| crystal | symmetry | system | experimental value | theory | volume [Å³ per atom] |
|---|---|---|---|---|---|
| Be₂Zn₂TeSe₃ | Pm | - | - | optB88-vdW | 21.7 |
| Rb₃TeH | Pm3̄m | - | - | DFT (LDA) | 31.6 |
| Ag₃ZnIn₂ | P4/mmm | - | - | DFT (PBEsol) | 18.2 |
| In₃GaN₃Sb | Pm | - | - | DFT (r2SCAN) | 19.2 |
| Zn₂SnTe₄ | P4̄2m | - | - | DFT (r2SCAN) | 32.2 |
| NaCuAl2Se4 | I-4 | - | - | DFT (PBEsol) | 23.6 |
| LaZn2Al2 | I4/mmm | - | volume = 20.29 Å³/atom (diffraction) | SevenNet-0 (machine-learned potential) | 20.0 |
| Mo₃S₅Se | P3m1 | - | - | optPBE-vdW | 19.2 |
| SrInP | P3m1 | - | - | DFT (r2SCAN) | 28.6 |
| Ce₃GaO | Pm3̄m | - | - | MACE-MPA-0 (machine-learned potential) | 22.8 |
| NiAuSn | I4/mmm | - | - | vdW-DF3-opt1 | 17.2 |
| L10 MnPd | P4/mmm | +1% uniaxial strain along [001] | unstrained MnPd (P4/mmm): volume = 14.84 Å³/atom (diffraction) | hybrid DFT (HSE06) | 15.5 |